DFT results

| Formula | Symmetry | Case | measured | Functional | Remark | Result |
|---|---|---|---|---|---|---|
| BaCaMnO4 | Fmm2 | - | - | mBJ | - | maximum local spin moment 2.514 Bohr magnetons |
| Cs3RbRhO4 | Cm | +1.8% shear strain between [010] and [100] | - | M08-HX | - | maximum local spin moment 1.929 Bohr magnetons |
| VMo3SSe7 | P3m1 | - | - | DFT-HSE06 | - | maximum local spin moment 1.347 Bohr magnetons |
| C4H12Cl2CoN20 | P4nc | at 4 GPa | - | DFT-PBEsol | - | maximum local spin moment 0.814 Bohr magnetons |
| Cs4CrS4 | I-42m | - | - | DFT-HSE06 | - | maximum local spin moment 2.149 Bohr magnetons |
| Mg2CrTaN4 | P2/m | uniaxial strain ε = -1.5% along [100] | - | DFT-HSE06 | - | maximum local spin moment 2.780 Bohr magnetons; E_strained − E_unstrained 3.249 meV per atom; uniaxial tensile stress (negative in compression) -6.810 GPa |
| LiFeHfSnO6 | R3 | - | - | DFT (LDA) | not the ground state | maximum local spin moment 3.756 Bohr magnetons |
| BaSr2FeO5 | Immm | alternating spin-up and spin-down (110) planes | - | DFT-HSE06 | - | maximum local spin moment 2.060 Bohr magnetons |
| C4H12I2CuN20 | P4nc | - | - | PBEsol+D3(BJ) | - | maximum local spin moment 0.584 Bohr magnetons |
| C18H19Br2FeN6O3S2 | Cc | - | - | DFT (LDA) | - | maximum local spin moment 3.907 Bohr magnetons |
| Mg2CuAs2O8 | P-1 | - | - | AM05 | - | maximum local spin moment 0.566 Bohr magnetons |
| SmSc2O4Cl | P4/mmm | - | - | LDA+U+SOC | - | maximum local spin moment 4.883 Bohr magnetons; magnitude of the largest atomic orbital magnetic moment 2.010 Bohr magnetons |
| MnS | I-4m2 | - | MnS (α, Fm-3m): ordered moment 5 μB (for Mn, low temperature, neutron diffraction) | HSE03 | - | maximum local spin moment 4.439 Bohr magnetons |
| Ba2ScFeO6 | P4/mmm | parallel spin configuration | - | DFT-HSE06 | - | maximum local spin moment 3.126 Bohr magnetons |
| Rb4RuO4 | C2/m | - | - | vdW-DF-cx | - | maximum local spin moment 1.232 Bohr magnetons |
| TlNiAlF6 | P312 | (0001) plane strained biaxially by +1.2% | - | DFT-PBEsol | - | maximum local spin moment 1.649 Bohr magnetons; E_strained − E_unstrained 1.382 meV per atom; ⟨σ∥⟩ (tension positive) 1.277 GPa |
| AgMnZnAsTe4 | I-4 | constrained to the AgLiMnAsTe4 lattice | - | AM05 | - | maximum local spin moment 4.118 Bohr magnetons |
| Mn3GaVSe8 | R3m | - | - | DFT-HSE06 | doubtful | maximum local spin moment 3.484 Bohr magnetons |
| PuIn2 | Cmmm | biaxially strained by +2.25% in the (100) plane, cell otherwise fixed | - | HSEsol | not the ground state; doubtful: the result may have an error that comes from the set-up or the analysis | maximum local spin moment 5.036 Bohr magnetons |
| MnTiF6 | R-3 | - | - | DFT-PBEsol | - | maximum local spin moment 4.496 Bohr magnetons |
| Sn2MnSe3S3 | Cm | (001) plane strained biaxially by +1% | - | HISS | - | maximum local spin moment 3.910 Bohr magnetons |
| Sm2O2Se | P-3m1 | - | - | DFT-PBEsol | - | maximum local spin moment 5.007 Bohr magnetons |
| KGdTe2 | R-3m | uniaxial strain ε = +0.5% along [1-100] | - | DFT-HSE06 | - | maximum local spin moment 6.884 Bohr magnetons |
| NaCrS2 | P-3m1 | - | NaCrS2 (O3-type layered, rhombohedral, R-3m): ordered moment 3 μB (for Cr, quoted experimental value) | DFT-r2SCAN | - | maximum local spin moment 2.933 Bohr magnetons; local orbital moment on the most magnetic species -0.015 Bohr magnetons |